DFT results

NiCO3 [R-3c], -0.5% biaxial strain in the (0001) plane | DFT (r2SCAN) | net magnetization: 0.0 Bohr magnetons per atom
InBPAs [P3m1], under biaxial strain of +1.6% in the (10-10) plane | DFT (LDA) | density of states within about 0.2 eV of the Fermi energy: 0.104 states/eV per atom | elastic strain energy: 5.614 meV atom⁻¹ | mean in-plane stress σ_∥ (positive = tensile): 3.146 GPa
Ba2HfZrO6 [P4/mmm] | MACE-MPA-0 (machine-learned potential) | frequency of the lowest Γ-point optical mode (negative values denote imaginary frequencies): 80.12 cm⁻¹
calcite-type FeBO3, uniaxially strained by +1.6% along [0001] | DFT-PBEsol (remark: not the ground state) | density of states within about 0.2 eV of the Fermi energy: 0.733 states/eV per atom | near-E_F spin polarization: -41.19 % | maximum atom-resolved spin moment: 3.884 μB | elastic strain energy: 0.953 meV atom⁻¹ | uniaxial stress σ (positive in tension): 2.624 GPa [experiment: unstrained FeBO3 (R-3c): ordered moment 4.7 μB (for Fe, 77 K)]
HfZrN2 [C2/m], -1.5% uniaxial strain along [001] | DFT-PBE | density of states within about 0.2 eV of the Fermi energy: 0.266 states/eV per atom | elastic strain energy: 3.762 meV atom⁻¹ | uniaxial stress σ (positive in tension): -6.693 GPa
TaCuAl2 [I4/mmm] | WC | calculated band-gap energy: 0.0 eV
Pb2InVO6 [Pmm2] | r2SCAN+rVV10 (remark: doubtful: it includes the strain energy of another functional's geometry) | ΔE_f: -1.9 eV/atom
Ba2NbSnO6 [P4/mmm], -0.75% biaxial strain in the (001) plane | DFT-PBEsol | unit cell dimension a: 4.117 angstrom | lattice constant c: 8.338 angstrom | calculated density: 6.841 g/cm^3 | average nearest-neighbor distance: 2.207 angstrom | (001) out-of-plane strain: 0.224 %
MnVP2 [Pmn2_1], uniaxially strained by -1% along [100] | DFT-PBEsol | unit cell dimension a: 3.042 angstrom | b lattice parameter: 5.291 angstrom | lattice constant c: 5.944 angstrom | calculated density: 5.827 g/cm^3 | average nearest-neighbor distance: 2.301 angstrom | shortest V–neighbor distance in the first coordination shell: 2.294 angstrom
CdZn2O3 [I-4m2], +0.75% biaxial strain in the (001) plane | PET-MAD-S 1.6+D3(BJ) (machine-learned potential) | frequency of the lowest Γ-point optical mode (negative values denote imaginary frequencies): 79.49 cm⁻¹
La2CoNiSe6 [R-3] | DFT-PBE | net magnetization: 0.1 Bohr magnetons per atom
ordered PbS0.5Se0.5 [P-4m2] | LAK | frequency of the lowest Γ-point optical mode (negative values denote imaginary frequencies): -48.75 cm⁻¹
ordered Mg0.5Zn0.5O [Pm], under biaxial strain of +2% in the (010) plane | DFT-PBE | mean atomic volume: 13 A^3/atom
Ti2SiGeN4O2 [P1], under biaxial strain of +1% in the (001) plane | DFT-PBEsol | longest Si–X distance (X = first-shell neighbor): 1.754 angstrom | (001) out-of-plane strain: -0.956 %
V2WTi [Fm-3m], on the lattice of V2WMo | DFT-PBEsol | incompressibility: 217 GPa
wurtzite GaSb, in the AlSb lattice | DFT-PBE | elastic constant C44: 23.29 GPa | Poisson's ratio from the Hill-averaged bulk and shear moduli: 0.230 | longitudinal sound speed in the polycrystalline material: 3.907 km s⁻¹ | transverse sound velocity v_t of the polycrystalline aggregate: 2.312 km s⁻¹ | θ_D from elastic constants: 244.8 K [experiment: unstrained GaSb (F-43m): longitudinal speed of sound 4.3 km/s, transverse speed of sound 2.52 km/s; unstrained GaSb (zincblende, F-43m): Poisson's ratio 0.31, Debye temperature 266 K (300 K)]
MnZnS2 [Cm], under biaxial strain of -2% in the (010) plane | hybrid DFT (HSE06) | calculated band-gap energy: 3.3 eV
CoPd [Pmmn], +1.5% (010) biaxial strain, out-of-plane dimension fixed | DFT-PBEsol (remark: doubtful) | elastic strain energy: 7.059 meV atom⁻¹
HfZrCoP [P2_1/m], uniaxially strained by -1.5% along [100] | DFT-PBE | longest Zr–X distance (X = first-shell neighbor): 2.830 angstrom | mean lateral strain ε_lat: 0.446 %
Ba3ZrTi2O9 [Amm2], under biaxial strain of +2% in the (001) plane | rigid-ion Morse (force field) (remark: doubtful) | mean atomic volume: 14 A^3/atom
TaTe2 [Cmce], on the lattice of ReTe2 | r2SCAN+D3(BJ) | average nearest-neighbor distance: 2.737 angstrom | mean Ta-site bond distance (CN = 8): 2.968 angstrom
LaYGa2O6 [P4/mmm], under an applied pressure of 6 GPa | DFT-PBEsol | calculated minimum vertical band gap: 3.519 eV
BaPd2 [Fd-3m], on the lattice of CaPd2 | DFT-PBE | density of states within about 0.2 eV of the Fermi energy: 0.173 states/eV per atom
L12 MnPd3 [Pm-3m] | DFT-PBE | net magnetization: 1.1 Bohr magnetons per atom
Mo3ReS8 [P-6m2], -1.5% uniaxial strain along [1-100] | GFN1-xTB (tight binding) (remark: doubtful: it relaxed to a cell whose proportions differ from the given one's by over 8%) | density of states within about 0.4 eV of the Fermi energy: 0.201 states/eV per atom | elastic strain energy: 1.383 meV atom⁻¹ | uniaxial stress σ (positive in tension): -1.669 GPa
ZrN [P6_3/mmc], uniaxially strained by -1.5% along [11-20] | AM05 (remark: doubtful) | average Fermi velocity: 4.851 10⁵ m/s
InSe, freestanding sheet, uniaxial strain ε_xx = +1%, x ∥ shortest lattice vector | hybrid DFT (HSE06) | calculated band-gap energy: 2.4 eV
BiVO4 [P4/nbm], +2% (001) biaxial strain, out-of-plane dimension fixed | hybrid DFT (HSE06) | calculated minimum vertical band gap: 2.555 eV
GeSSe [P3m1] | PBE+D3(BJ) | elastic constant C44: 11.24 GPa | Poisson's ratio from the Hill-averaged bulk and shear moduli: 0.266
Mg4Hf2SiGeN8 [P1] | RPBE | effective mass of electrons: 0.33 m₀
CuGaS2 [R-3m], under biaxial strain of +3% in the (0001) plane | DFT (r2SCAN) | mean atomic volume: 16 A^3/atom [experiment: unstrained CuGaS2 (I-42d): volume 18.72 Å³/atom (diffraction)]
Au2PbS3 [Cc], uniaxially strained by +0.5% along [010] | PET-OMat-S (machine-learned potential) (remark: doubtful) | mean atomic volume: 35 A^3/atom